rock salt ZrN, (001) biaxial strain, ε = -0.75% by PET-OMat-S (machine-learned potential) => atomic volume 12.0 Å^3/atom [measured: unstrained ZrN (Fm-3m): volume 11.99 Å³/atom (diffraction)]